SmYBr3 [C2/m] by r²SCAN+rVV10 shifted to the HSE06 gap => refractive index at 589 nm (perpendicular to the bc plane) 2.02, refractive index at 589 nm (along c) 2.47, refractive index at 589 nm (along b) 2.73
C10H16N2O7 [P1] by r²SCAN+rVV10 shifted to the HSE06 gap => refractive index at 589 nm (nearly perpendicular to the bc plane) 1.55, refractive index at 589 nm (at 56° from b) 1.71, refractive index at 589 nm (at 29° from c) 1.76
Zr2Pd2AlBi [No. 122] by r²SCAN shifted to the HSE06 gap => refractive index at 589 nm (across c) 5.26, refractive index at 589 nm (along c) 5.64
CsKF3 [No. 11] by r²SCAN shifted to the HSE06 gap => refractive index at 589 nm (along b) 1.43, refractive index at 589 nm (at 47° from a) 1.45, refractive index at 589 nm (at 38° from c) 1.82
Tl3PaBr7 [Cm] by r²SCAN+rVV10 shifted to the HSE06 gap => refractive index at 589 nm (at 55° from a) 1.99, refractive index at 589 nm (at 18° from c) 1.99, refractive index at 589 nm (along b) 2.02
Rb2HgPaCl6 [No. 146] by r²SCAN+rVV10 shifted to the HSE06 gap => refractive index at 589 nm (across c) 1.61, refractive index at 589 nm (along c) 1.62
ordered InSn0.5Ge0.5Br3 [No. 99] by r²SCAN+rVV10 shifted to the HSE06 gap => refractive index at 589 nm (across c) 2.95, refractive index at 589 nm (along c) 2.81
Mn2O3F [No. 63] by r²SCAN+U shifted to the HSE06 gap => refractive index at 589 nm (along a) 3.41, refractive index at 589 nm (along b) 3.23, refractive index at 589 nm (along c) 3.11
MnF4 [No. 15] by r²SCAN+U+rVV10 shifted to the HSE06 gap => refractive index at 589 nm (at 3° from c) 1.74, refractive index at 589 nm (along b) 1.82, refractive index at 589 nm (nearly perpendicular to the bc plane) 1.84
NaAg3Cl4 [No. 121] by r²SCAN+rVV10 shifted to the HSE06 gap => refractive index at 589 nm (across c) 2.01, refractive index at 589 nm (along c) 1.87
PbLu2S4 [No. 62] by r²SCAN shifted to the HSE06 gap => refractive index at 589 nm (along a) 2.83, refractive index at 589 nm (along b) 2.84, refractive index at 589 nm (along c) 2.84
CsAgS [No. 63] by r²SCAN+rVV10 shifted to the HSE06 gap => refractive index at 589 nm (along a) 2.01, refractive index at 589 nm (along b) 2.24, refractive index at 589 nm (along c) 2.27
K2MoO3S [No. 12] by r²SCAN shifted to the HSE06 gap => refractive index at 589 nm (along b) 1.89, refractive index at 589 nm (at 22° from c) 1.89, refractive index at 589 nm (at 41° from a) 2.12
ordered NaHg0.5Zn0.5Br3 [No. 155] by r²SCAN+rVV10 shifted to the HSE06 gap => refractive index at 589 nm (across c) 1.98, refractive index at 589 nm (along c) 1.73
KCo(CO3)(PO4) [No. 2] by r²SCAN+U shifted to the HSE06 gap => refractive index at 589 nm (at 20° from a) 2.00, refractive index at 589 nm (at 34° from b) 2.29, refractive index at 589 nm (at 41° from c) 2.38
Rb3KCu2F9 [No. 164] by r²SCAN shifted to the HSE06 gap => refractive index at 589 nm (across c) 1.40, refractive index at 589 nm (along c) 1.45
KAlSiS4 [No. 82] by r²SCAN+rVV10 shifted to the HSE06 gap => refractive index at 589 nm (across c) 2.11, refractive index at 589 nm (along c) 2.00
Mg2RuH4 [Cmcm] by r²SCAN shifted to the HSE06 gap => refractive index at 589 nm (along a) 2.41, refractive index at 589 nm (along b) 2.66, refractive index at 589 nm (along c) 2.74
ZnMnIn2O6 [R3] by r²SCAN+U shifted to the HSE06 gap => refractive index at 589 nm (across c) 2.36, refractive index at 589 nm (along c) 2.32
KLaPo2 [R-3m] by r²SCAN+rVV10 shifted to the HSE06 gap => refractive index at 589 nm (across c) 3.11, refractive index at 589 nm (along c) 2.75
H5As3O10 [No. 2] by r²SCAN+rVV10 shifted to the HSE06 gap => refractive index at 589 nm (at 57° from b) 1.69, refractive index at 589 nm (at 30° from c) 1.72, refractive index at 589 nm (at 29° from a) 1.76
CaNi2O3(O2) [Pmmn] by r²SCAN+U shifted to the HSE06 gap => refractive index at 589 nm (along a) 3.22, refractive index at 589 nm (along b) 2.70, refractive index at 589 nm (along c) 2.11
ZrSnF6 [No. 13] by r²SCAN+rVV10 shifted to the HSE06 gap => refractive index at 589 nm (along b) 1.75, refractive index at 589 nm (nearly perpendicular to the bc plane) 1.78, refractive index at 589 nm (at 7° from c) 1.81
Sr2SnO4 [No. 138] by r²SCAN shifted to the HSE06 gap => refractive index at 589 nm (across c) 1.88, refractive index at 589 nm (along c) 1.90
C12H20CuN10O6 [No. 2] by r²SCAN+rVV10 shifted to the HSE06 gap => refractive index at 589 nm (at 47° from a) 1.48, refractive index at 589 nm (at 23° from b) 1.81, refractive index at 589 nm (at 50° from c) 1.84
ordered Ba1.5Sr1.5MoN4 [No. 19] by r²SCAN shifted to the HSE06 gap => refractive index at 589 nm (along a) 2.43, refractive index at 589 nm (along b) 2.48, refractive index at 589 nm (along c) 2.47
In2S3 [No. 11] by r²SCAN shifted to the HSE06 gap => refractive index at 589 nm (at 6° from a) 2.50, refractive index at 589 nm (along b) 2.56, refractive index at 589 nm (nearly perpendicular to the ab plane) 2.67; vs experiment: In2S3 (γ, P-3m1): refractive index = 2.84 (300 K, Sb-doped)
chloraluminite (AlCl3·6H2O) by r²SCAN+rVV10 shifted to the HSE06 gap => refractive index at 589 nm (across c) 1.59, refractive index at 589 nm (along c) 1.53; vs experiment: refractive index = 1.56 (powder, at 589 nm, in the basal plane, grain immersion in white light), refractive index = 1.507 (chloraluminite, at 589 nm, along c)
LiGaCl3 [No. 62] by r²SCAN shifted to the HSE06 gap => refractive index at 589 nm (along a) 1.84, refractive index at 589 nm (along b) 1.84, refractive index at 589 nm (along c) 1.85
C15H17NO5S2 [No. 4] by r²SCAN+rVV10 shifted to the HSE06 gap => refractive index at 589 nm (at 38° from a) 1.69, refractive index at 589 nm (along b) 1.79, refractive index at 589 nm (at 28° from c) 2.06
LiTlSnBr6 [No. 163] by r²SCAN+rVV10 shifted to the HSE06 gap => refractive index at 589 nm (across c) 2.17, refractive index at 589 nm (along c) 2.21
C10H22O4 [No. 14] by r²SCAN+rVV10 shifted to the HSE06 gap => refractive index at 589 nm (at 25° from a) 1.56, refractive index at 589 nm (along b) 1.59, refractive index at 589 nm (at 14° from c) 1.59